Computed values

crystal  space group  case  experiment  theory  remark  result
Y2PtSe4  P21/c  -  -  r2SCAN+rVV10  -  cell volume per atom 24.6 Å³/atom
C$_{7}$S$_{8}$Ti$_{2}$V$_{2}$  P3, trigonal  -  -  r2SCAN  -  theoretical density 2.97 g/cc; decomposition energy ΔE$_{d}$ (compound minus competing phases) 26 meV per atom; cohesion energy 5.81 eV/atom; D(E$_{F}$) 0.08 per eV per atom
Bi$_{2}$Cu$_{2}$O$_{5}$  C2/c, monoclinic  -  -  r2SCAN+rVV10  -  max. atomic moment 0.57 μ_B; saturation magnetization 0.00 T; lowest energy among non-FM spin configurations, referenced to FM -76 meV per magnetic atom
MnFe2IrO6  P1  -  -  HSE06  -  heat of formation -1.47 eV/atom
Y2MnNi2Si5  Ibam  -  -  r2SCAN  -  bulk elastic modulus 122 GPa
FeO$_{4}$P  P$\bar{1}$, triclinic  -  FeO4P (P3121): bulk modulus = 24.2 GPa (high-pressure neutron powder diffraction)  r2SCAN+U  -  bulk elastic modulus 38 GPa
GaScSeTe$_{2}$  Pnma, orthorhombic  -  -  r2SCAN+rVV10  -  calculated smallest valence-to-conduction band separation at the same k-point 1.18 eV
H$_{30}$Rh$_{4}$RuY$_{5}$  C2/m, monoclinic  -  -  r2SCAN  the magnetic order is undecided  magnetization M 0.02 μ_B/atom
Sc$_{2}$Te$_{5}$V  Pc, monoclinic  -  -  r2SCAN+rVV10  -  max. atomic moment 2.43 μ_B; saturation magnetization 0.00 T; lowest energy among non-FM spin configurations, referenced to FM -21 meV per magnetic atom
AgAsMoS (10$\bar{1}$3) surface  P6$_{3}$mc, hexagonal  -  -  r2SCAN+rVV10  may be polar  specific surface energy 1.39 J m⁻²
O$_{25}$P$_{6}$Si$_{5}$  R$\bar{3}$, rhombohedral  start: r²SCAN  -  GW (G0W0 from r2SCAN)  -  calculated energy gap 9.77 eV
Pb3CdTeSe3  Pm-3m  -  -  r2SCAN+rVV10  -  heat of formation -0.52 eV/atom
CuO  R$\bar{3}$c, rhombohedral  -  CuO (C2/c): formation enthalpy = -157 kJ/mol (298 K)  r2SCAN+U+rVV10  -  heat of formation -0.73 eV/atom
F$_{6}$FeNa$_{3}$  P2$_{1}$/c, monoclinic  -  -  r2SCAN  -  heat of formation -2.89 eV/atom
Ag$_{2}$Pd$_{5}$Si$_{3}$  Cm, monoclinic  -  -  r2SCAN  -  magnetization M 0.00 μ_B/atom
ZnGeP2  P-4m2  temperature: 300  ZnGeP2 (chalcopyrite, I-42d): thermal conductivity = 0.35 W/(cm K) (single crystal)  Boltzmann equation in PET-MAD, on a structure that the potential relaxed and DFT didn't  -  direction-averaged lattice thermal conductivity at room temperature from the phonon BTE with a machine-learning interatomic potential 49.89 W/(m K); lattice contribution to the thermal conductivity at room temperature, maximum over all directions (Boltzmann transport, machine-learnt potential) 51.61 W/(m K); MLIP-BTE phonon thermal conductivity at room temperature, minimised over all directions 46.43 W/(m K); ratio of κ$_{L}$ along the most conductive direction to that along the least conductive at room temperature (Boltzmann transport, ML interatomic potential) 1.11; mean phonon thermal conductivity κ$_{ph}$ at room temperature for isotopically pure material (Boltzmann transport, machine-learned force field) 56.98 W/(m K); average phonon broadening relative to mode frequency at room temperature from the BTE with a machine-learning force field 0.74 %
Ni$_{3}$O$_{6}$Te  Pnnm, orthorhombic  -  -  r2SCAN+U  -  theoretical density 6.11 g/cc
K$_{2}$NaNi$_{3}$O$_{6}$  P$\bar{1}$, triclinic  -  -  r2SCAN  -  magnetization M 0.00 μ_B/atom
LaBi  Fm-3m  -  -  r2SCAN  -  theoretical density 7.82 g/cc; decomposition energy ΔE$_{d}$ (compound minus competing phases) -269 meV per atom; cohesion energy 4.42 eV/atom; D(E$_{F}$) 0.07 per eV per atom
rutile O$_{2}$V  -  -  density = 4.65 g/cm³ (C4 (rutile type)); O2V (P21/c): cohesive energy = 5.96 eV per atom (heats of formation)  r2SCAN  -  theoretical density 4.72 g/cc; decomposition energy ΔE$_{d}$ (compound minus competing phases) 14 meV per atom; cohesion energy 6.08 eV/atom; D(E$_{F}$) 0.43 per eV per atom
BaNi2TiO6  C2/m  -  -  r2SCAN+U  -  magnetization M 0.00 μ_B/atom
F$_{13}$Ge$_{2}$Sc$_{2}$Te  P2$_{1}$/c, monoclinic  -  -  derived from G0W0 from HSE06  -  E$_{g}$(G0W0) − E$_{g}$(HSE06) 0.91 eV
ClKO$_{3}$  P$\bar{6}$, hexagonal  NM calculation  ClKO3 (monoclinic, P21/m): density = 2.32 g/cm³  r2SCAN  -  theoretical density 1.84 g/cc; cohesion energy 2.93 eV/atom
F$_{2}$Pb  I4$_{1}$/amd, tetragonal  -  F2Pb (Fm-3m): volume = 17.46 Å³/atom (diffraction)  r2SCAN  -  cell volume per atom 23.4 Å³/atom
ZrNbC2  R-3m  -  -  PBEsol+DMFT at 600 K with a fixed double counting, paramagnetic  -  DMFT-calculated electronic gap of the paramagnet 0.0 eV; m*/m$_{DFT}$ from DMFT 1.00; DMFT Sommerfeld coefficient C$_{el}$/T per formula unit 3.1 mJ/(mol K²); max. local √⟨m_z²⟩ (DMFT) 1.65 μ_B; maximum persistent local moment μ$_{loc}$ (one Cartesian component, paramagnetic DMFT) 0.00 μ_B
IrLi$_{3}$Mg$_{2}$Ni$_{2}$O$_{8}$  Cmm2, orthorhombic  -  -  r2SCAN+U  -  magnetization M 0.00 μ_B/atom
V2Cr3Si  P-3m1  no spin  -  r2SCAN  -  heat of formation -0.11 eV/atom
CeTiGe₂  P2₁/m, No. 11  -  -  r2SCAN  -  theoretical density 6.57 g/cc; decomposition energy ΔE$_{d}$ (compound minus competing phases) 70 meV per atom; cohesion energy 4.82 eV/atom; D(E$_{F}$) 0.41 per eV per atom
GaO$_{3}$V  R3c, rhombohedral  -  -  r2SCAN+U  -  E(lowest non-altermagnetic order) − E(lowest altermagnetic order) -21.8 meV per magnetic atom
Mg$_{3}$Mn$_{2}$N$_{4}$  C2/m, monoclinic  -  -  r2SCAN  -  max. atomic moment 2.97 μ_B; saturation magnetization 0.00 T; lowest energy among non-FM spin configurations, referenced to FM -245 meV per magnetic atom
CuNiO$_{2}$ (201) surface  Cmme, orthorhombic  -  -  r2SCAN+U  -  specific surface energy 0.97 J m⁻²
O$_{4}$Sn$_{2}$Zr  P4/mmm, tetragonal  -  -  r2SCAN+rVV10  -  heat of formation -2.35 eV/atom